Simulation summary

G0W0 with spin-orbit coupling gives KF2 [I4/mmm] a calculated bandgap of 4.38 eV.
r²SCAN predicts that Pt2Si [P-62m] has a ρ of 15.90 g/cm^3, an energy relative to competing phases of 122 meV/atom, an atomisation energy per atom of 5.99 eV atom⁻¹ and a DOS(E_F) of 0.18 per eV per atom. Measurements on Pt2Si (P-62m) find a density of 16.271 g/cm³ (β, Fe2P type, X-ray density).
HSE predicts that SnZnCu2S4 [Pmn21] has a calculated bandgap of 1.25 eV.
HSE06+D3 predicts that CuGe2P3 [Imm2] has a calculated minimum direct energy gap of 0.53 eV, a ρ of 4.51 g/cm^3 and an energy relative to competing phases of 8 meV/atom. Experimentally, CuGe2P3 (E1, F-43m) has an optical gap of 0.9 eV (powder, 300 K, diffuse reflection). Experimentally, CuGe2P3 (phase not stated) has a density of 4.318 g/cm³.
r²SCAN+rVV10 predicts that NaGeP [R3m] has a static dielectric constant ε_0 of 12.0.
DFT-LDA gives NiAs-type IrTe (compare: mixture) a DFT-LDA atomic volume of 19.61 A^3/atom and an E_form calculated within the LDA of 0.086 eV atom⁻¹. In the lab, it shows a volume of 18.09 Å³/atom (diffraction).
r²SCAN+rVV10 gives Os2La2I [R-3m] a formation energy from the elements of -0.66 eV atom⁻¹.
r²SCAN+D4 predicts that La2CCl2 [R-3m] has a formation energy from the elements of -1.68 eV atom⁻¹.
r²SCAN+rVV10 predicts that Li2PdCl5 [C2/m] has a formation energy from the elements of -1.38 eV atom⁻¹.
r²SCAN gives Ga2RuPa [Cmcm] a ρ of 10.77 g/cm^3, an energy relative to competing phases of 4 meV/atom, an atomisation energy per atom of 5.16 eV atom⁻¹ and a DOS(E_F) of 0.69 per eV per atom.
HSE predicts that wolframite-type TaGaO4 [P2/c] has a calculated minimum direct energy gap of 5.38 eV.
HSE gives LaOBr3 [Cmc21] a calculated bandgap of 2.61 eV.
r²SCAN gives NdRuSi3 [I4mm] (remark: 4f moments left out) a magnetic moment per atom of 0.00 μB/atom.
r²SCAN+rVV10 predicts that W5Cu6S10I6 [P1] (gap: HSE06, wavelength: 589, thickness: 500) has a calculated E_P at the smallest direct gap of 0.00 eV.
r²SCAN predicts that Li3Br3Cl2O4 [C2] has an ion-clamped dielectric constant of 3.03.
GGA-PBEsol gives BeTaB [P-6m2] a phonon-limited electrical resistivity at room temperature in the lowest-resistivity direction of 13.95 μΩ cm, a maximum-to-minimum directional resistivity ratio of 1.13, a phonon-limited electrical resistivity at 77 K from the Ziman formula of 1.64 μΩ cm, a temperature coefficient of the phonon-limited resistivity at room temperature of 0.46 % per K, a Drude relaxation time at room temperature of 111.0 fs and a plasma frequency (PBEsol) of 1.71 eV.
r²SCAN+rVV10, from the Fermi surface predicts that AgTe2 [P-3m1] has a mean plasma frequency of 6.96 eV.
HSE gives AuLiAs2I8 [P1] a calculated bandgap of 2.81 eV.
PBEsol against the same mixture predicts that PbAg2Br4 [I4/mmm] (compare: mixture) has a PBEsol energy relative to the mixture of competing phases of 44 meV/atom.
r²SCAN predicts that WSi2N4 [R3m] has an effective mass of electrons of 0.51 m_0.
r²SCAN predicts that Y2CaGe [R-3m] has a ρ of 3.43 g/cm^3, an energy relative to competing phases of 241 meV/atom, an atomisation energy per atom of 3.93 eV atom⁻¹ and a DOS(E_F) of 0.82 per eV per atom.
HSE predicts that LuNaK2Cl6 [Fm-3m] has a calculated minimum direct energy gap of 6.32 eV.
phonons alone in PBEsol, at 300 K predicts that Sc2AsSe [R-3m] has an electron mean free path at room temperature of 8.1 nm.
r²SCAN gives GaZnCu [F-43m] a formation energy from the elements of -0.03 eV atom⁻¹.
r²SCAN, for the best-conducting or the mean polarisation predicts that AlPd6Se2 [I4mm] (remark: above a zero of ε1 at 0.72 eV that is too damped to count) has a lowest plasmon resonance energy (max-conductivity or avg. polarization) of 15.40 eV.
HSE predicts that MoBi2O6 [Fmm2] has a calculated minimum direct energy gap of 3.87 eV, a ρ of 7.81 g/cm^3 and an energy relative to competing phases of 13 meV/atom. Measurements on MoBi2O6 (koechlinite, Pca21) find a density of 8.29 g/cm³ (calculated from X-ray cell).
r²SCAN+rVV10 predicts that NiTe [R-3m] has a ρ of 7.84 g/cm^3, an atomisation energy per atom of 3.85 eV atom⁻¹ and a DOS(E_F) of 0.509 per eV per atom. In experiments on NiTe (NiAs type, P63/mmc), the density is 8.37 g/cm³ (X-ray density, X-ray powder diffraction). In experiments on NiTe (P63/mmc), the cohesive energy is 660 kJ/mol (heats of formation).
r²SCAN gives Rh2CsP2 [I4/mmm] a volume of 22.3 A^3/atom.
r²SCAN gives perovskite-type Rh3LaB a TDDFT reflectance at 58.4 nm of 16.4 %, a TDDFT reflectance at 30.4 nm of 2.11 %, an absorption length at 58.4 nm (TDDFT) of 5.4 nm and an absorption length at 30.4 nm (TDDFT) of 15.6 nm.
r²SCAN gives Ga3AuMg2 [R-3m] a formation energy from the elements of -0.16 eV atom⁻¹.
r²SCAN+rVV10 predicts that Li7Pt4Bi4 [P-43m] has a volume of 17.7 A^3/atom.
r²SCAN gives Li2SeO4·H2O [P1] a G of 16.6 GPa and a Young's modulus (Y) of 42.9 GPa.